First-principles data

DFT (PBEsol) predicts that KTlO2 (P-3m1) has a volume of 15.9 Å³/atom. PET-OMat-S (machine-learned potential) predicts that Cu₃MoAs₂ (P-4m2) has a volume of 15.0 Å³/atom. HISS gives Sr₃GeO (Imma) a volume of 25.5 Å³/atom. In experiments on Sr3GeO (Pnma), the volume is 25.73 Å³/atom (diffraction). PET-MAD-S 1.6 (machine-learned potential) predicts that Al₅Sb₃Se₃ (Pmm2) has a volume of 28.4 Å³/atom. PET-OMat-S (machine-learned potential) predicts that Ca₃CoC₄ (C2/m) (biaxial ε∥ = -1%, (100) plane) (remark: doubtful: it relaxed to a cell whose proportions differ from the given one's by over 8%) has a volume of 15.3 Å³/atom. HSE06 hybrid DFT predicts that MgGa2GeN4 (I-42m) (-1.5% uniaxial strain along [001]) has a volume of 11.5 Å³/atom. optB88-vdW gives Ruddlesden-Popper Ba2SnO4 (I4/mmm) a volume of 16.7 Å³/atom. Experimentally, Ba2SnO4 (I4/mmm) has a volume of 16.17 Å³/atom (diffraction). BEEF-vdW predicts that Sr2Rh3Mg (R-3m) has a volume of 20.9 Å³/atom. DFT (PBEsol) predicts that Nb₄Cu (Fmmm) has a volume of 16.4 Å³/atom. DFT (PBEsol) gives CuPt-ordered InGaAs2 (R3m) a volume of 25.5 Å³/atom. rVV10 predicts that Y₄Ge₂Br₃Cl (Cm) has a volume of 28.6 Å³/atom. DFT-LDA gives Rb₂NaInI₄ (P2/m) a volume of 39.6 Å³/atom. PET-MAD-S 1.6 (machine-learned potential) gives W5Ti3 (P-4m2) a volume of 16.2 Å³/atom. DFT (PBEsol) gives AlB2-type TiB₂ (P6/mmm) a volume of 8.4 Å³/atom. When it is measured, the volume is 8.55 Å³/atom (diffraction). DFT-LDA gives K₃Ag₃AsP (R3m) a volume of 24.8 Å³/atom. PET-OMat-S (machine-learned potential) gives CuAl4Si (R-3m) a volume of 17.0 Å³/atom. r²SCAN+D4 gives ordered Zn₀.₇₅Cd₀.₂₅S (P-43m) a volume of 20.7 Å³/atom. HSE06 hybrid DFT gives Pb₂CdS₃ (Cmcm) a volume of 24.7 Å³/atom. MACE-MPA-0 (machine-learned potential) predicts that AuCuS (Cmcm) has a volume of 19.2 Å³/atom. PET-OMat-S (machine-learned potential) gives In₇P₅As₂ (R3m) a volume of 27.3 Å³/atom. r2SCAN meta-GGA gives Ag₄TiTe₄ (I-42m) a volume of 29.4 Å³/atom. PET-OMAD-S (machine-learned potential) gives Y₆Ru₄AgAu (I4/mmm) a volume of 20.2 Å³/atom. HSE06 hybrid DFT predicts that Sn₄Ge₇C (P3m1) has a volume of 24.8 Å³/atom. MACE-MPA-0 (machine-learned potential) gives MgScTiCSn (Pmmm) (+2.25% [010] uniaxial strain) a volume of 17.1 Å³/atom.